First-principles data

According to GFN1-xTB (tight binding), CoNi4Si10 (I4/m) has an atomic volume of 15.0 Å³/atom. According to r2SCAN, Hf2ZrTiO8 (C222) ((001) in-plane biaxial strain of +1.5%) has an atomic volume of 13.6 Å³/atom. At the PET-OMAD-S (machine-learned potential) level, Cr2VWMn4 (R-3m) ((0001) in-plane biaxial strain of +1.5%) shows an atomic volume of 11.7 Å³/atom. At the PET-OMAD-S (machine-learned potential) level, hcp Tc shows an atomic volume of 14.0 Å³/atom. In the lab, it shows a volume of 14.30 Å³/atom (diffraction). At the PET-OMat-S+D3(BJ) (machine-learned potential) level, Sr3Hf2SnO9 (P4/mmm) (at 5 gigapascals) shows an atomic volume of 13.5 Å³/atom. At the revPBE level, CaCrO4 (I4_1/amd) shows an atomic volume of 14.7 Å³/atom. When it is measured, the volume is 13.89 Å³/atom (diffraction). According to EAM (force field), CoNiCu2 (Cmmm) has an atomic volume of 11.4 Å³/atom. At the PBE level, RbKSb2O6 (P4/mmm) shows an atomic volume of 14.0 Å³/atom. At the PET-MAD-S 1.6 (machine-learned potential) level, Sr2TiNbO6 (P4/mmm) (+1.2% uniaxial strain along [001]) shows an atomic volume of 12.7 Å³/atom. According to PBEsol, layered LiNbO2 ((0001) in-plane biaxial strain of +1%) has an atomic volume of 9.6 Å³/atom. Experiment gives unstrained LiNbO2 (P63/mmc) a volume of 9.66 Å³/atom (diffraction). At the PET-MAD-S 1.6 (machine-learned potential) level, Na3F2Cl (C2/c) shows an atomic volume of 15.6 Å³/atom. At the PBEsol level, CuInSi2O6 (C2/c) shows an atomic volume of 14.4 Å³/atom. At the GFN1-xTB (tight binding) level, Si3Ge5 (P-43m) shows an atomic volume of 23.4 Å³/atom. According to PET-OMat-S (machine-learned potential), AuBe (Pm-3m) has an atomic volume of 13.0 Å³/atom. In the lab, AuBe (P213) shows a volume of 12.71 Å³/atom (diffraction). At the PBEsol level, Ba2SrTi3O9 (Cmm2) shows an atomic volume of 12.4 Å³/atom. At the LDA level, SnFeGe (Ima2) (no spin) shows an atomic volume of 15.3 Å³/atom.